DFT results

formula & symmetry & system & theory & remark & top optical phonon [cm-1] & expt. \\
\hline
In$_2$Al$_2$N$_3$Sb & #6 & - & GGA-PBEsol & without LO-TO splitting & 702 & - \\
ordered InAs$_{0.8}$Sb$_{0.2}$ & #160 & +1.5% [11-20] uniaxial strain & r²SCAN & without LO-TO splitting & 222 & - \\
Sn2Pb3Se2Te3 & R3m & -2.4% uniaxial strain along [1-100], other dimensions held & GGA-PBEsol & without LO-TO splitting & 147 & - \\
HgSbP & #8 & +0.8% [010] uniaxial strain & rVV10 & without LO-TO splitting & 323 & - \\
Ga$_2$AlPSb$_2$ & #156 & - & PET-OMat-S (machine-learned potential) & without LO-TO splitting & 339 & - \\
TlPd5As & P4/mmm & on the lattice of CdPd5As & HSE & without LO-TO splitting & 240 & - \\
NbVN & #157 & - & MACE-MPA-0 (machine-learned potential) & without LO-TO splitting & 550 & - \\
Al$_7$P$_3$AsSb$_3$ & #160 & - & r²SCAN & without LO-TO splitting & 448 & - \\
Ba2TiGeO6 & Fm-3m & - & LDA & without LO-TO splitting & 752 & - \\
ZrTiCSe & #160 & - & GGA-PBEsol & without LO-TO splitting & 564 & - \\
NaMnSe2 & I-4m2 & - & r²SCAN & without LO-TO splitting & 268 & - \\
SrAgZnGe$_2$ & #119 & - & r²SCAN & without LO-TO splitting & 229 & - \\
ZnGa$_2$STe$_2$Se & #1 & (100)-plane biaxial strain: +0.8% & GGA-PBEsol & without LO-TO splitting & 310 & - \\
NbRuPtPd & Pmmm & - & PET-MAD-S 1.6 (machine-learned potential) & without LO-TO splitting & 204 & - \\
Mg$_2$HgZn$_3$Te$_6$ & #156 & using the Cd$_2$HgZn$_3$Te$_6$ cell parameters & r²SCAN & without LO-TO splitting & 280 & - \\
Ba$_2$CaMoO$_6$ & #12 & - & SevenNet-0+D3(BJ) (machine-learned potential) & without LO-TO splitting & 780 & Ba2CaMoO6 (Fm-3m): highest zone-centre phonon 802 cm⁻¹ (powder, Raman) \\